Simulation summary

At the DFT (PBE) level, Ag2GeS3 in Cmc21 shows a lattice constant a of 11.973 angstrom, a b lattice parameter of 7.056 angstrom and a cell parameter along the c axis of 6.547 angstrom. Measurements on it find a = 11.79, b = 7.075, c = 6.342 Å (powder XRD refinement, on the paper's own axes).
According to r2SCAN+D3, iseite (Mn2Mo3O8) (remark: D3 may have made this false) has a lattice constant a of 5.768 angstrom and a cell parameter along the c axis of 10.184 angstrom. Experimentally, it has a = 5.8, c = 10.242 Å (single crystal, single-crystal X-ray diffraction).